Calculated properties

Mg<sub>2</sub>Cd<sub>2</sub>Se<sub>3</sub>Te (space group C2), substitutional Sb impurity at the Se site (site 2 of 2), 1 of 12 replaced
functional: DFT (PBEsol)
remark: doubtful
theoretical widest gap in the density of states around E<sub>F</sub>: 0.882 eV

HgZn<sub>2</sub>S<sub>3</sub> (space group Pmm2), neutral Zn vacancy (site 2 of 3), 48 atoms per supercell
functional: DFT (r2SCAN)
theoretical widest gap in the density of states around E<sub>F</sub>: 1.383 eV
theoretical E<sub>gap</sub> (HOMO-LUMO): 0.000 eV

NaRhSe2 (space group R3m), Cl substituting for Se (site 1 of 2), 12.5% Cl
functional: DFT (r2SCAN)
theoretical widest gap in the density of states around E<sub>F</sub>: 0.689 eV
theoretical E<sub>gap</sub> (HOMO-LUMO): 0.000 eV

wurtzite InN, substitutional W impurity at the In site, 1 of 18 replaced
functional: hybrid DFT (HSE06)
theoretical widest gap in the density of states around E<sub>F</sub>: 0.661 eV
theoretical E<sub>gap</sub> (HOMO-LUMO): 0.000 eV
expt.: undoped InN (wurtzite, P63mc): band gap 0.67 eV (300 K)

LiCdBO3 (space group P-6), neutral Cd vacancy, 36-atom cell
functional: HISS
remark: doubtful: a hybrid seldom loses a moment, so this one has probably kept a false state from its start
theoretical widest gap in the density of states around E<sub>F</sub>: 3.027 eV
theoretical E<sub>gap</sub> (HOMO-LUMO): 0.687 eV
cell spin magnetic moment: 0.000 Bohr magnetons
highest spin magnetic moment among all atomic sites: 0.579 Bohr magnetons

MgCd<sub>4</sub>HgS<sub>6</sub> (space group Cm), neutral S vacancy (site 4 of 6), 36 atoms per supercell
functional: LAK
theoretical widest gap in the density of states around E<sub>F</sub>: 2.269 eV
theoretical E<sub>gap</sub> (HOMO-LUMO): 2.269 eV

Ca<sub>2</sub>BiI (space group R-3m), substitutional S impurity at the I site, 1 of 7 replaced
functional: DFT (r2SCAN)
theoretical widest gap in the density of states around E<sub>F</sub>: 1.069 eV
theoretical E<sub>gap</sub> (HOMO-LUMO): 0.000 eV

CuCrO2 (space group C2/m)
functional: hybrid DFT (HSE06)
theoretical widest gap in the density of states around E<sub>F</sub>: 3.248 eV
theoretical E<sub>gap</sub> (HOMO-LUMO): 3.248 eV
highest spin magnetic moment among all atomic sites: 2.845 Bohr magnetons
expt.: CuCrO2 (R-3m): band gap 3.2 eV, ordered moment 2.8 μB (for Cr, give or take 0.2, the largest moment of an elliptical helix, at 5 K, by neutron diffraction, on a single crystal)

Ga<sub>6</sub>Ge<sub>5</sub> (space group R-3c), neutral Ge-on-Ga antisite defect, 44 atoms per supercell
functional: DFT (r2SCAN)
remark: doubtful
theoretical widest gap in the density of states around E<sub>F</sub>: 0.350 eV

Ga4TeS3 (space group Cm), Bi substituting for Te, 1 in 4
functional: HSE06+D3(BJ)
theoretical widest gap in the density of states around E<sub>F</sub>: 0.652 eV
theoretical E<sub>gap</sub> (HOMO-LUMO): 0.000 eV

NaScAs<sub>2</sub>O<sub>7</sub> (space group C2), substitutional Sn impurity at the As site, Sn doping level: 25%
functional: hybrid DFT (HSE06)
theoretical widest gap in the density of states around E<sub>F</sub>: 3.018 eV
theoretical E<sub>gap</sub> (HOMO-LUMO): 2.108 eV
cell spin magnetic moment: 1 Bohr magnetons
highest spin magnetic moment among all atomic sites: 0.811 Bohr magnetons

ZrGeO<sub>4</sub> (space group I4<sub>1</sub>/a)
functional: AM05
theoretical widest gap in the density of states around E<sub>F</sub>: 3.920 eV
theoretical E<sub>gap</sub> (HOMO-LUMO): 3.920 eV